LAK gives manganese selenide (space group R-3m) a highest spin moment of any atom of 4.395 Bohr magnetons.
SCAN gives B1 iron(II) oxide (initial space group R-3m) a DOS within ~0.2 eV of E<sub>F</sub> of 0.592 states/eV per atom, an average Fermi velocity of 3.371 10⁵ m/s, a spin polarization ratio near the Fermi energy of -99.92 % and a highest spin moment of any atom of 3.678 Bohr magnetons. In experiments on it, the ordered moment is 4.03 μB (for Fe, for the composition Fe₀.₉₉O, at 8 K, by neutron diffraction, on a powder).
optB88-vdW predicts that beta-quartz silica (+3% (0001) biaxial strain) (remark: doubtful) has a direction-averaged hole mass m<sub>h</sub> (harmonic mean) of 2.529 m0.
DFT (PBEsol) predicts that PbSnSeTe (space group P4/mmm) (+3% biaxial strain in the (001) plane) has a mean atomic volume of 31.8 Å³/atom.
DFT (PBE) predicts that InN<sub>2</sub>Sc (space group R3m) has a direction-averaged hole mass m<sub>h</sub> (harmonic mean) of 0.935 m0, a G<sub>Hill</sub> of 46.47 GPa, a VRH-averaged elastic modulus E of 124.6 GPa, a second-order elastic constant C<sub>11</sub> of 216.9 GPa and a second-order elastic constant C<sub>12</sub> of 101.6 GPa.
PBEsol+U predicts that F<sub>8</sub>FeMg<sub>3</sub> (space group Cmmm) (+5.4% [010]/[100] shear strain) has a magnetic moment of 0.33 μ_B/atom.
PET-OMat-S (machine-learned potential) predicts that MnS<sub>4</sub>Sr<sub>2</sub> (space group I4/mmm) (+3.6% (001) biaxial strain) has a strain energy of 14.99 meV atom⁻¹ and an average in-plane stress (tensile positive) of 2.728 GPa.
DFT (PBE) gives MgO<sub>6</sub>Zn<sub>5</sub> (space group Cm) (-1.5% (001) biaxial strain) a mean atomic volume of 12.2 Å³/atom.
PET-OMAD-S+D3(BJ) (machine-learned potential) gives MgS<sub>5</sub>Zn<sub>4</sub> (space group R3m) (+2% (0001) biaxial strain) a strain energy of 6.812 meV atom⁻¹ and an average in-plane stress (tensile positive) of 2.772 GPa.
DFT (PBE) predicts that alpha-tantalum hemicarbide (space group P-3m1) (external pressure of 5 GPa) has a dilatation ΔV/V of -1.838 %.
HSEsol predicts that MoS<sub>4</sub>W (space group P-3m1) has a theoretical minimum vertical band gap of 2.006 eV. As measured, Mo0.5W0.5S2 (alloy, P63/mmc) has a smallest direct gap of 1.86 eV (300 K, A exciton transition energy, exciton binding not added).
DFT (PBE) gives NaMnAs (space group P4/nmm) (-2.4% biaxial strain in the (110) plane) a magnetic moment of 0.00 μ_B/atom.
r2SCAN meta-GGA gives orthorhombic barium indate a theoretical minimum vertical band gap of 1.446 eV. In experiments on Ba2In2O5 (Ima2), the optical gap is 2.94 eV (at an unstated temperature, by diffuse reflectance spectroscopy, on a polycrystal).
DFT (PBE) predicts that Al<sub>7</sub>Nb<sub>3</sub>Ru<sub>2</sub> (space group Fmmm) (-1.5% (100) biaxial strain) has a DOS within ~0.4 eV of E<sub>F</sub> of 0.695 states/eV per atom.
MACE-MPA-0 (machine-learned potential) predicts that MoS<sub>8</sub>Sn<sub>3</sub> (space group R-3m) (-1.2% (11-20) biaxial strain) has a mean atomic volume of 22.9 Å³/atom.
DFT (PBEsol) gives TlInBi2 (space group P4/mmm) an enthalpy of formation of 0.02 eV atom⁻¹.
PBE0 gives wurtzite boron phosphide a theoretical minimum vertical band gap of 4.383 eV. As measured, BP (F-43m) has a smallest direct gap of 4.25 eV (film, photo- and electroreflectance).
DFT (PBEsol) gives a 2D sheet of Bi2SSeTe (biaxial strain ε_∥ = -0.75%) a theoretical minimum vertical band gap of 1.296 eV.
DFT-LDA predicts that CoSiTi (space group P-62m) (-1.5% axial strain in the [0001] direction) has a DOS within ~0.2 eV of E<sub>F</sub> of 0.811 states/eV per atom.
PET-OMat-S+D3(BJ) (machine-learned potential) gives C<sub>2</sub>GaNb (space group P6<sub>3</sub>mc) a lowest zone-centre optic mode frequency (negative when imaginary) of 67.34 cm⁻¹.
MACE-MPA-0 (machine-learned potential) predicts that KNb<sub>2</sub>O<sub>6</sub>Y (space group P4/mmm) (remark: without LO-TO splitting) has a highest phonon wavenumber at q = 0 (without LO–TO splitting) of 633 cm⁻¹.
SevenNet-l3i5 (machine-learned potential) gives GeNi<sub>2</sub>Pd<sub>2</sub>Si<sub>3</sub> (space group Pm) (remark: without LO-TO splitting) a highest phonon wavenumber at q = 0 (without LO–TO splitting) of 351 cm⁻¹.
mBJ gives 6H-silicon carbide (space group P6<sub>3</sub>mc) a theoretical minimum vertical band gap of 4.110 eV. As measured, SiC (cubic, F-43m) has a smallest direct gap of 6.0 eV (300 K).
HSE06 hybrid DFT predicts that a freestanding sheet of Bi<sub>2</sub>InSbTe<sub>6</sub> (biaxially strained in plane by +2%) has a theoretical minimum vertical band gap of 1.252 eV.
PBE0 predicts that AlCu<sub>2</sub>GaO<sub>4</sub> (space group P-3m1) has a theoretical band gap E<sub>g</sub> of 3.04 eV. In the lab, CuAl0.5Ga0.5O2 (alloy, R-3m) shows a band gap of 2.84 eV (optical absorption).
MACE-MPA-0 (machine-learned potential) predicts that CdCu<sub>3</sub>O<sub>4</sub> (space group P3m1) has a lowest zone-centre optic mode frequency (negative when imaginary) of 33.68 cm⁻¹.
DFT (PBEsol) predicts that AgCoPdSn (space group Pm) has a mean atomic volume of 15.4 Å³/atom.
MACE-MPA-0 (machine-learned potential) predicts that Hg<sub>7</sub>S<sub>2</sub>Se<sub>5</sub> (space group R3m) has a lowest zone-centre optic mode frequency (negative when imaginary) of 14.00 cm⁻¹.
PW91 predicts that TaNbV2O10 (space group Amm2) (+3% biaxial strain in the (001) plane) (remark: doubtful) has a direction-averaged hole mass m<sub>h</sub> (harmonic mean) of 2.544 m0.
DFT-LDA gives AgCu (space group P3m1) (-2.25% biaxial strain in the (11-20) plane, other dimensions held) (remark: doubtful) a strain energy of 16.30 meV atom⁻¹.
PBE+D3(BJ) gives C<sub>2</sub>GeSi (space group P-6m2) (-0.75% (0001) biaxial strain) a strain component in the direction normal to (0001) of 0.010 %.
DFT (PBE) gives Ga8P3As2Sb3 (space group Pm) (+2.4% biaxial strain in the (100) plane) a length of lattice vector a of 7.088 Å, a b-axis lattice constant of 8.451 Å, a cell parameter along the c axis of 7.320 Å, a D<sub>calc</sub> of 4.700 g/cm^3, an average nearest-neighbor distance ⟨d<sub>NN</sub>⟩ of 2.498 Å and a smallest first-neighbour distance of antimony of 2.610 Å.